DFT-r2SCAN gives ilmenite MgTiO3 (remark: without LO-TO splitting) a top zone-centre optical mode of 717 1/cm. As measured, it has a highest zone-centre phonon of 714 cm⁻¹ (powder, 293 K, Raman spectroscopy).
DFT-PBEsol gives hexagonal HfCd2 [P6_3/mmc] (ε_biax = -2% in the (0001) plane) a cell volume per atom of 19.6 A^3/atom.
DFT (LDA) gives L12 ScAl3 [Pm-3m] (fixed ScGa3 cell) a mean density of states in a window of roughly ±0.2 eV centred on E_F of 0.290 states/eV per atom.
DFT-r2SCAN gives hexagonal ordered Mo0.5W0.5S2 [P-6m2] (ε_biax = +1% in the (0001) plane) a calculated E_g (direct) of 1.587 eV. Experiment gives unstrained Mo0.5W0.5S2 (alloy, P63/mmc) a smallest direct gap of 1.92 eV (80 K, reflectance).
optB88-vdW predicts that trigonal SnZr2MoS8 [P3m1] has a cell volume per atom of 21.8 A^3/atom.
WC gives trigonal AuCuCl2 [P3m1] a frequency of the lowest Γ-point optical mode (negative values denote imaginary frequencies) of -36.87 1/cm.
EAM (force field) gives Fe2Co3PdNi2 [Pmm2] a K_0 of 157 GPa.
PBE0@PBE predicts that trigonal GaSbO4 [P3_121] has a calculated band-gap energy of 4.62 eV.